Calculated properties

| formula | space group | case | method | remark | result | observed |
|---|---|---|---|---|---|---|
| hafnium tantalum boride (HfTaB2) | No. 123 | (110) surface, d_slab = 9.3 Å | DFT-PBEsol | - | mean density of states in a window of roughly ±0.2 eV centred on EF 0.591 states/eV per atom | - |
| cadmium zinc chloride (CdZnCl4) | No. 12 | - | PBEsol+D3(BJ) | - | computed minimum direct band gap 3.937 eV | - |
| GaAlN2 | Cm | neutral Al vacancy (site 1 of 3), 36-atom cell | PBE+D3(BJ) | - | total magnetic moment per cell 3 Bohr magnetons; max. atomic spin moment ms 0.571 Bohr magnetons | - |
| ZrHf5N6O3 | No. 8 | - | DFT-PBE | doubtful: it includes the strain energy of another functional's geometry | mixing energy relative to Hf2N2O and Zr2N2O in the Cm structure 1.993 meV per atom | - |
| scandium indium gallium nitride (Sc3InGa2N6) | No. 8 | Sc_{Ga}[0] defect (site 1 of 2), 24 atoms per supercell, pure elements as reference | MACE-MPA-0 (machine-learned potential) | - | formation enthalpy -3.87 eV | - |
| scandium indium nitride (ScInN2) | No. 166 | C_{N} defect, substituted fraction x = 1/14 | DFT (LDA) | doubtful: the moment doesn't fit the electron count, so bands are partly filled on this k-mesh | computed largest Eg near the Fermi energy 1.602 eV; computed HOMO-LUMO gap 0.000 eV | - |
| SnGeO4 | No. 119 | (100) surface, d_slab = 5.8 Å | MACE-MPA-0 (machine-learned potential) | - | γ_surf 0.75 J m-2 | - |
| TiNbN2 | I41/amd | (001) surface, 10.7 Å film | DFT (r2SCAN) | doubtful | workfunction 2.93 eV | - |
| Ga2Al2SbAs3 | No. 35 | - | SCAN | - | formation enthalpy -0.38 eV/atom | - |
| 3R-WS2 | No. 160 | two-dimensional structure, 1L nanosheet | hybrid DFT (HSE06) | - | ionization potential 6.06 eV | WS2 (R3m): ionisation energy 5.74 eV (film, 1 layer) |
| NiSi2 | Fm-3m | (111) surface, 15.6 Å film | RPBE | - | workfunction 4.42 eV | NiSi2 (Fm-3m): work function 5.03 eV |
| molybdenum nickel phosphide (Mo2Ni3P) | No. 194 | (10-10) surface, d_slab = 12.2 Å | DFT (LDA) | - | mean density of states in a window of roughly ±0.2 eV centred on EF 1.079 states/eV per atom | - |
| Hf4CN3 | No. 221 | Va_{C}[0] defect, 32 atoms per supercell, pure elements as reference | MACE-MPA-0 (machine-learned potential) | - | formation enthalpy 2.22 eV | - |
| intermetallic Ag3CuNi2Sn2 | No. 38 | Va_{Cu}[0] defect, 32-atom supercell | DFT-PBEsol | - | mean density of states in a window of roughly ±0.4 eV centred on EF 0.507 states/eV per atom | - |
| intermetallic CoPtAl2 | No. 4 | - | MACE-MPA-0 (machine-learned potential) | - | bulk modulus 172 GPa | - |
| KInS2 | R-3m | - | DFT (r2SCAN) | - | computed minimum direct band gap 2.678 eV | - |
| monoclinic CsH2PO4 | No. 11 | Va_{Cs}[0] defect, 32-atom supercell | DFT (r2SCAN) | doubtful: the cell's symmetry or starting geometry may have kept it from a lower structure | max. atomic spin moment ms 0.135 Bohr magnetons | - |
| Ge3Si3N8 | R3 | C substituting for N (next to 3 Ge), 1 in 16 | DFT-PBE | doubtful: it includes the strain energy of another functional's geometry | substitution energy E_sub 2.29 eV | - |
| Bi3Sb3Te4Se2 | P3m1 | neutral Sb vacancy (site 1 of 3), 36-atom cell, from the pure elements | PBE+D3(BJ) | doubtful | formation enthalpy 1.30 eV | - |
| hafnium zirconium nitride (HfZrN) | No. 31 | (100) surface, d_slab = 4.9 Å | DFT (LDA) | - | computed band-gap energy 0.00 eV | - |
| W3MoS8 | Imm2 | - | PBE+D3(BJ) | - | unit cell dimension a 3.153 Å; cell parameter along the b axis 24.25 Å; length of lattice vector c 5.462 Å | - |
| Cd2SSe | No. 166 | (11-20) surface, d_slab = 4.0 Å | DFT-PBE | - | avg. NN distance rNN 2.539 Å; vertical distance between the film's topmost and bottommost nuclei 2.531 Å; shortest interatomic distance 2.512 Å | - |
| Laves phase Bi2Cs | No. 227 | Sn_{Bi} defect, substituted fraction x = 1/16 | rev-vdW-DF2 | doubtful | mean density of states in a window of roughly ±0.4 eV centred on EF 0.369 states/eV per atom | - |
| titanium tantalum niobium oxide (Ti2TaNbO8) | No. 71 | - | DFT-PBEsol | - | formation enthalpy -2.94 eV/atom | - |